First-principles data

When PbCd2SnS4 [Pmmm] is calculated with r2SCAN, the average volume per atom is 22.9 Å^3/atom.

We ran r2SCAN on Ge3Sn8C [P3m1] (-1.5% biaxial strain parallel to (0001)) and found that its theoretical E_g is 0.00 eV.

When Sc4Hf2TlIn [P4/mmm] is calculated with PBEsol, the DOS within ~0.4 eV of E_F is 0.998 states/eV per atom.

When NaGaTe2 [P-4m2] (-1% biaxial strain in the (001) plane) is calculated with PBE0, the theoretical direct band gap is 1.898 eV and the median optical transition energy is 6.003 eV.

We ran MACE-MPA-0+D3(BJ) (machine-learned potential) on K2MnS2 [Ibam] (-0.75% uniaxial strain along [100]) and found that its average volume per atom is 26.7 Å^3/atom. Measurements on unstrained K2MnS2 (Ibam) find a volume of 27.06 Å³/atom (diffraction).

When TiNiSi2 [Pmn2_1] is calculated with HISS+SOC, the theoretical E_g is 0.00 eV.

We ran HSE06+D3(BJ) on Bi2SSe2 [R3m] and found that its ΔH_f is -0.43 eV atom⁻¹.

When Ta4FeIr3 [I4/mmm] (on the lattice of Hf4FeIr3) is calculated with HSE06, the net magnetization is 0.27 μB per atom.